DFT results

compound; symmetry; system; functional; result; experiment
KPt2Se3; R-3m; -; r2SCAN; lattice thermal conductivity in its best direction at 300 K by the Boltzmann equation in r2SCAN 4.04 W/(m K); -
SiAsSe; P-1; -; r2SCAN+rVV10; lattice thermal conductivity in its best direction at 300 K by the Boltzmann equation in r2SCAN 13.28 W/(m K); -
AgMg2InS4; Pmn21; temperature: 300; r2SCAN+rVV10; "lattice thermal conductivity in its best direction at 300 K by the Boltzmann equation in r2SCAN 2.85 W/(m K); mean lattice thermal conductivity with one isotope of each element at 300 K by the Boltzmann equation in r2SCAN 2.37 W/(m K); share of the heat-carrying phonons' scattering that is by four-phonon collisions in r2SCAN with dispersion forces at 300 K 21.7 %; free path beyond which half of the heat is carried at 300 K by the Boltzmann equation in r2SCAN 52.6 nm; lattice thermal conductivity along a at 300 K by the Boltzmann equation in r2SCAN 2.85 W/(m K); lattice thermal conductivity along b at 300 K by the Boltzmann equation in r2SCAN 1.98 W/(m K)"; -
BaYAgTe3; Cmcm; -; r2SCAN+rVV10; lattice thermal conductivity in its best direction at 300 K by the Boltzmann equation in r2SCAN 1.98 W/(m K); -
ordered CdTe0.8S0.2; Imm2; -; r2SCAN+rVV10; lattice thermal conductivity in its best direction at 300 K by the Boltzmann equation in r2SCAN 3.23 W/(m K); -
Al2Te2Se; Cc; -; r2SCAN+rVV10; lattice thermal conductivity in its best direction at 300 K by the Boltzmann equation in r2SCAN 6.43 W/(m K); -
Y3InS6; Cmc21; -; r2SCAN; lattice thermal conductivity in its best direction at 300 K by the Boltzmann equation in r2SCAN 3.37 W/(m K); -
Sr3SnN3; R-3; -; r2SCAN; lattice thermal conductivity in its best direction at 300 K by the Boltzmann equation in r2SCAN 3.64 W/(m K); -
Sr2Zr7O16; R-3; temperature: 300; r2SCAN; "lattice thermal conductivity in its best direction at 300 K by the Boltzmann equation in r2SCAN 6.69 W/(m K); mean lattice thermal conductivity with one isotope of each element at 300 K by the Boltzmann equation in r2SCAN 6.03 W/(m K); share of the heat-carrying phonons' scattering that is by four-phonon collisions at 300 K by the Boltzmann equation in r2SCAN 4.0 %; free path beyond which half of the heat is carried at 300 K by the Boltzmann equation in r2SCAN 39.1 nm; lattice thermal conductivity along a at 300 K by the Boltzmann equation in r2SCAN 5.67 W/(m K); lattice thermal conductivity along b at 300 K by the Boltzmann equation in r2SCAN 5.67 W/(m K)"; -
MgTe; F-43m; temperature: 300; r2SCAN; "lattice thermal conductivity in its best direction at 300 K by the Boltzmann equation in r2SCAN 18.16 W/(m K); mean lattice thermal conductivity with one isotope of each element at 300 K by the Boltzmann equation in r2SCAN 19.26 W/(m K); share of the heat-carrying phonons' scattering that is by four-phonon collisions at 300 K by the Boltzmann equation in r2SCAN 18.6 %; free path beyond which half of the heat is carried at 300 K by the Boltzmann equation in r2SCAN 125.0 nm; lattice thermal conductivity along a at 300 K by the Boltzmann equation in r2SCAN 18.16 W/(m K); lattice thermal conductivity along b at 300 K by the Boltzmann equation in r2SCAN 18.16 W/(m K)"; -
Ga5As3S3; Pmm2; -; r2SCAN+rVV10; lattice thermal conductivity in its best direction at 300 K by the Boltzmann equation in r2SCAN 19.82 W/(m K); -
GaAsO4; P21/c; -; r2SCAN; lattice thermal conductivity in its best direction at 300 K by the Boltzmann equation in r2SCAN 29.38 W/(m K); -
Hg2Zn2Te3Se; C2; -; r2SCAN+rVV10; lattice thermal conductivity in its best direction at 300 K by the Boltzmann equation in r2SCAN 0.99 W/(m K); -
chalcopyrite CuGaS2; I-42d; temperature: 300; r2SCAN+rVV10; "lattice thermal conductivity in its best direction at 300 K by the Boltzmann equation in r2SCAN 13.45 W/(m K); mean lattice thermal conductivity with one isotope of each element at 300 K by the Boltzmann equation in r2SCAN 12.61 W/(m K); share of the heat-carrying phonons' scattering that is by four-phonon collisions at 300 K by the Boltzmann equation in r2SCAN 14.4 %; free path beyond which half of the heat is carried at 300 K by the Boltzmann equation in r2SCAN 227.2 nm; lattice thermal conductivity along a at 300 K by the Boltzmann equation in r2SCAN 12.04 W/(m K); lattice thermal conductivity along b at 300 K by the Boltzmann equation in r2SCAN 12.04 W/(m K)"; thermal conductivity 9.3 W/(m K) (295 K)
CaLaMgTaO6; P21; temperature: 300; r2SCAN; "lattice thermal conductivity in its best direction at 300 K by the Boltzmann equation in r2SCAN 4.02 W/(m K); mean lattice thermal conductivity with one isotope of each element at 300 K by the Boltzmann equation in r2SCAN 3.67 W/(m K); share of the heat-carrying phonons' scattering that is by four-phonon collisions at 300 K by the Boltzmann equation in r2SCAN 4.9 %; free path beyond which half of the heat is carried at 300 K by the Boltzmann equation in r2SCAN 55.0 nm; lattice thermal conductivity along a at 300 K by the Boltzmann equation in r2SCAN 4.02 W/(m K); lattice thermal conductivity along b at 300 K by the Boltzmann equation in r2SCAN 3.42 W/(m K)"; -
CsNa2Be6(BO3)5; C2; -; r2SCAN; lattice thermal conductivity in its best direction at 300 K by the Boltzmann equation in r2SCAN 1.96 W/(m K); -
Li2HgSiTe4; I-42m; -; r2SCAN+rVV10; lattice thermal conductivity in its best direction at 300 K by the Boltzmann equation in r2SCAN 1.60 W/(m K); -
ordered CdSe0.75S0.25; R3m; -; r2SCAN; lattice thermal conductivity in its best direction at 300 K by the Boltzmann equation in r2SCAN 6.11 W/(m K); -
β-GaS; P63/mmc; -; r2SCAN+rVV10; lattice thermal conductivity in its best direction at 300 K by the Boltzmann equation in r2SCAN 40.45 W/(m K); -
CdZn3Te4; P-43m; -; r2SCAN+rVV10; lattice thermal conductivity in its best direction at 300 K by the Boltzmann equation in r2SCAN 7.75 W/(m K); -
CuInSiTe4; I-4; -; r2SCAN; lattice thermal conductivity in its best direction at 300 K by the Boltzmann equation in r2SCAN 5.30 W/(m K); -
CsLaCdTe3; Cmcm; -; r2SCAN+rVV10; lattice thermal conductivity in its best direction at 300 K by the Boltzmann equation in r2SCAN 1.33 W/(m K); -
defect chalcopyrite ZnGa2Se4; -; -; r2SCAN; lattice thermal conductivity in its best direction at 300 K by the Boltzmann equation in r2SCAN 10.78 W/(m K); -
MgBe2Te3; Cc; -; r2SCAN+rVV10; lattice thermal conductivity in its best direction at 300 K by the Boltzmann equation in r2SCAN 16.03 W/(m K); -